Calculated properties

SnHg5Se5Te (P3m1)
functional: PET-OMat-S (machine-learned potential)
lowest zone-centre optic mode frequency (negative when imaginary): -68.08 1/cm

tetragonal Y₃Pt₂Zn (P4/mmm), on the lattice of Y3Co2Zn
functional: MACE-MPA-0 (machine-learned potential)
lowest zone-centre optic mode frequency (negative when imaginary): 59.21 1/cm

orthorhombic NbVAg₈ (Cmmm)
functional: r²SCAN
lowest zone-centre optic mode frequency (negative when imaginary): 58.18 1/cm

tetragonal Ti₂CuGe (P4/mmm), -1% biaxial strain in the (001) plane
functional: HSEsol
lowest zone-centre optic mode frequency (negative when imaginary): 135.3 1/cm

Mg2BN2I (C2/c)
functional: MACE-MPA-0 (machine-learned potential)
lowest zone-centre optic mode frequency (negative when imaginary): 49.78 1/cm

β-zirconium monosilicide (Cmcm), +2.4% uniaxial strain along [010]
functional: GGA-PBEsol
lowest zone-centre optic mode frequency (negative when imaginary): 157.1 1/cm

Sc5In (P-62m)
functional: GGA-PBEsol
lowest zone-centre optic mode frequency (negative when imaginary): 101.2 1/cm
basal-plane resistivity due to electron-phonon scattering at room temperature: 177.1 μΩ·cm
ρ_ph(300 K) along c: 82.35 μΩ·cm
dimensionless electron–phonon coupling λ_el-ph: 0.535
electron mean free path (EMFP) at room temperature: 1.672 nm

cubic ScPtCuIn (F4̄3m), on the lattice of ScPtPdIn
functional: MACE-MPA-0 (machine-learned potential)
lowest zone-centre optic mode frequency (negative when imaginary): 64.60 1/cm

rhombohedral Cd₂Zn₅Se₇ (R3m)
functional: GGA-PBEsol
lowest zone-centre optic mode frequency (negative when imaginary): 23.40 1/cm

L10 NiPd (P4/mmm)
functional: HSE
lowest zone-centre optic mode frequency (negative when imaginary): 170.0 1/cm

monoclinic FrAgCu₂Se₂ (C2/m), +2% biaxial strain in the (010) plane, other dimensions held
functional: r2SCAN+D3(BJ)
lowest zone-centre optic mode frequency (negative when imaginary): 41.52 1/cm
average ε_∞: 4.769
isotropically averaged refractive index n(λ → ∞): 2.184

monoclinic Sr₂La₂O₂S₃ (C2/m)
functional: r²SCAN
lowest zone-centre optic mode frequency (negative when imaginary): 76.67 1/cm
average ε_∞: 4.308
isotropically averaged refractive index n(λ → ∞): 2.076

cubic nickel disilicide (Fm3̄m), -1% biaxial strain in the (001) plane
functional: r²SCAN
lowest zone-centre optic mode frequency (negative when imaginary): 321.4 1/cm
basal-plane resistivity due to electron-phonon scattering at room temperature: 11.79 μΩ·cm
ρ_ph(300 K) along c: 10.78 μΩ·cm
dimensionless electron–phonon coupling λ_el-ph: 0.269
electron mean free path (EMFP) at room temperature: 14.15 nm
experiment: unstrained NiSi2 (Fm-3m): resistivity 50 μΩ cm (approximate), resistivity 50 μΩ cm (295 K)

tetragonal TaWGeSi₃ (P4mm), +0.8% biaxial strain in the (100) plane
functional: PET-MAD-S 1.6 (machine-learned potential)
lowest zone-centre optic mode frequency (negative when imaginary): 128.7 1/cm

La2GaSbTe6 (Cm), on the lattice of La2InSbTe6
functional: rVV10
lowest zone-centre optic mode frequency (negative when imaginary): 12.86 1/cm

cubic ScRhNiGa (F4̄3m)
functional: PET-OMat-S (machine-learned potential)
lowest zone-centre optic mode frequency (negative when imaginary): 135.6 1/cm